DFT results

DFT (LDA) run on CaCl2 (Pbcn) finished: volume = 25.5 Å³ per atom [lab value: CaCl2 (Pnnm): volume 28.09 Å³/atom (diffraction)]
DFT (LDA) run on GeN2Sr (I-42d) (remark: doubtful: it includes the strain energy of another functional's geometry) finished: formation energy = -0.89 eV per atom
DFT (r2SCAN) run on pyrite-type GeN2 (Pa-3), at 5 GPa finished: static dielectric constant = 14.2
DFT (r2SCAN) run on AgAl3AuSr (P63/mmc) finished: volume = 20.0 Å³ per atom
rSCAN run on MoRh6W (P-6m2) (remark: doubtful: it includes the strain energy of another functional's geometry) finished: energy of mixing from WRh3 and MoRh3 in the P63/mmc structure = -0.650 meV/atom
DFT (PBEsol) run on H3Li2Rb (Immm) finished: hole mass (harmonic mean over directions) = 0.443 m_e, shear modulus (Hill average) = 17.88 GPa, Young's modulus (Hill average) = 43.19 GPa, Poisson's ratio (Hill average) = 0.208
hybrid DFT (HSE06) run on Ni3SiZn2 (R-3m) finished: theoretical band gap = 0.00 eV
SOGGA run on Ba2STe (R-3m) finished: theoretical band gap = 1.37 eV
PET-OMat-S (machine-learned potential) run on Al5As2N2P (Cm) finished: lowest optical phonon at the zone centre (negative if imaginary) = 81.00 cm⁻¹
DFT (PBEsol) run on Ge5Pb3 (Amm2), +2.25% (010) biaxial strain finished: volume = 29.7 Å³ per atom
DFT (r2SCAN) run on AlNi2 (Cmc21), under 10 GPa pressure finished: density of states within about 0.2 eV of the Fermi level = 0.680 states/eV per atom
hybrid DFT (HSE06) run on V10InGa (C2/m) finished: volume = 13.8 Å³ per atom
HSE06+D3 run on BiSe3Si (P-31m), lattice fixed to that of SiBiTe3 (remark: without LO-TO splitting) finished: highest zone-center phonon frequency = 560 cm⁻¹
DFT (PBEsol) run on FeO2 (P42/mnm) (remark: not the ground state; doubtful) finished: density of states within about 0.4 eV of the Fermi level = 0.910 states/eV per atom, highest zone-centre vibration of the computed cell = 787.1 cm⁻¹
SOGGA run on Al4SSe5 (P1) finished: volume = 23.5 Å³ per atom
GAM run on Ga5InP3Sb3 (P3m1), under 3 GPa pressure finished: volume = 25.5 Å³ per atom
DFT (PBEsol) run on CdMgS2 (Pmn21) finished: theoretical smallest direct gap = 1.924 eV
MACE-MPA-0 (machine-learned potential) run on CGeHf2 (R3m) (remark: without LO-TO splitting) finished: highest zone-center phonon frequency = 446 cm⁻¹
RS-DDH run on F6FeRb (R-3m), lattice fixed to that of RbRuF6 finished: theoretical band gap = 6.01 eV
PET-OMAD-S (machine-learned potential) run on MgS2TeZn2 (Imm2) finished: lowest optical phonon at the zone centre (negative if imaginary) = 57.49 cm⁻¹, mean lattice thermal conductivity at 300 K = 8.541 W/(m K), mean lattice thermal conductivity at 300 K with a single isotope of each element = 8.876 W/(m K)
hybrid DFT (HSE06) run on V2W (I4/mmm) finished: volume = 13.9 Å³ per atom
HISS+SOC run on CGe2Si6Sn3 (C2) finished: energy of mixing from Si6CGe5 and Si6CSn5 in the C2 structure = 58.13 meV/atom
DFT (PBEsol) run on CoCuNi (I4mm) finished: volume = 10.7 Å³ per atom
DFT (PBEsol) run on Ba3O7Sn2 (Cmmm), -1% (001) biaxial strain finished: static dielectric constant = 26.0
DFT (PBEsol) run on Ba3MoO6 (C2/m) (remark: without LO-TO splitting) finished: highest zone-center phonon frequency = 746 cm⁻¹
MGGAC run on Ag2PbSiS2Se2 (C2) finished: hole mass (harmonic mean over directions) = 0.568 m_e
hybrid DFT (HSE06) run on Hf2PtTa3 (R-3m) finished: bulk modulus = 187 GPa
PET-OMat-S (machine-learned potential) run on BaGa2Ge2 (I4/mmm) finished: elastic constant C44 = 10.43 GPa, Poisson's ratio (Hill average) = 0.383, longitudinal speed of sound in a polycrystal = 3.257 km/s, transverse speed of sound in a polycrystal = 1.419 km/s, elastic Debye temperature = 164.7 K
hybrid DFT (HSE06) run on RbZnP (P63/mmc), on the lattice of KZnP finished: theoretical band gap = 1.68 eV
DFT (PBEsol) run on Al2Au2SSe3 (C2) finished: volume = 22.4 Å³ per atom
vdW-DF3-opt1 run on Al3AsGaSb3 (Pmm2) finished: volume = 27.5 Å³ per atom
DFT (PBEsol) run on Cl6GeRbSc (P312), -2.25% (10-10) biaxial strain finished: energy relative to the unstrained cell = 1.818 meV/atom, mean in-plane stress, positive in tension = -0.426 GPa